Calculated properties

We ran DFT-r2SCAN on Sc2CuGa2 (C2/m) and found that its lattice parameter a is 9.935 Å, its lattice constant b is 4.127 Å, its cell parameter along the c axis is 9.765 Å, its crystallographic density D_x is 5.456 g/cm3, its mean NN distance is 2.589 Å and its lattice angle β of the conventional cell is 117.1 deg. We ran DFT-r2SCAN on K substituting for Sr in SrAu4Sn (F-43m) (1 in 4) and found that its lattice parameter a is 8.021 Å, its mean dopant-site bond length (CN = 16) is 3.358 Å and its volume change per atom is -0.078 %. When CsScS2 (R3m) is calculated with DFT-HSE06, the lattice parameter a is 3.871 Å, the cell parameter along the c axis is 23.96 Å, the crystallographic density D_x is 3.878 g/cm3, the mean NN distance is 2.821 Å and the mean nearest-neighbour (NN) distance of cesium for a coordination number of 13 is 3.683 Å. When Ge substituting for Al in Fe2CoAl (F-43m) (1 in 8) is calculated with DFT-PBEsol, the lattice parameter a is 5.624 Å, the mean dopant-site bond length (CN = 8) is 2.421 Å and the volume change per atom is -0.130 %. When CaTaGe (P4/nmm) is calculated with DFT-r2SCAN, the lattice parameter a is 4.057 Å and the cell parameter along the c axis is 7.999 Å. We ran DFT-PBEsol on a (100) film of MgLaIrGe2 (about 12 Å thick) and found that its lattice parameter a is 4.162 Å, its lattice constant b is 11.09 Å, its mean NN distance is 2.626 Å and its vertical distance between the top and bottom atoms is 10.79 Å. When P substituting for Se (site 4 of 6) in Pt5Se6Te4 (P3m1) (1 in 18) is calculated with r2SCAN+D3(BJ), the lattice parameter a is 3.869 Å, the cell parameter along the c axis is 25.43 Å, the mean dopant-site bond length (CN = 3) is 2.422 Å and the volume change per atom is -0.867 %. When PbC2N2S2 (C2/c) is calculated with DFT-HSE06, the lattice parameter a is 9.933 Å, the lattice constant b is 6.562 Å and the cell parameter along the c axis is 8.350 Å. In the lab, it shows a = 9.661, b = 6.544, c = 8.253 Å (X-ray diffraction, on the paper's own axes). When Rb3LiAg2Sb2 (Pm) is calculated with DFT-HSE06 (remark: doubtful: two programs disagree under PBEsol), the lattice parameter a is 7.014 Å. We ran DFT-PBEsol on half-Heusler ErPtSb and found that its lattice parameter a is 6.521 Å, its crystallographic density D_x is 11.59 g/cm3, its mean NN distance is 2.824 Å and its shortest nearest-neighbor distance is 2.824 Å. We ran DFT-r2SCAN on ScTi3In3 (P63/m) and found that its lattice parameter a is 8.257 Å, its cell parameter along the c axis is 4.726 Å, its crystallographic density D_x is 6.344 g/cm3, its mean NN distance is 2.825 Å and its shortest nearest-neighbor distance is 2.789 Å. We ran DFT-r2SCAN on Zr-site vanadium (8-fold site) in Zr5Ga3 (P63/mcm) (1 in 20) and found that its lattice parameter a is 8.081 Å, its cell parameter along the c axis is 5.659 Å, its mean dopant-site bond length (CN = 8) is 2.758 Å and its volume change per atom is -1.946 %.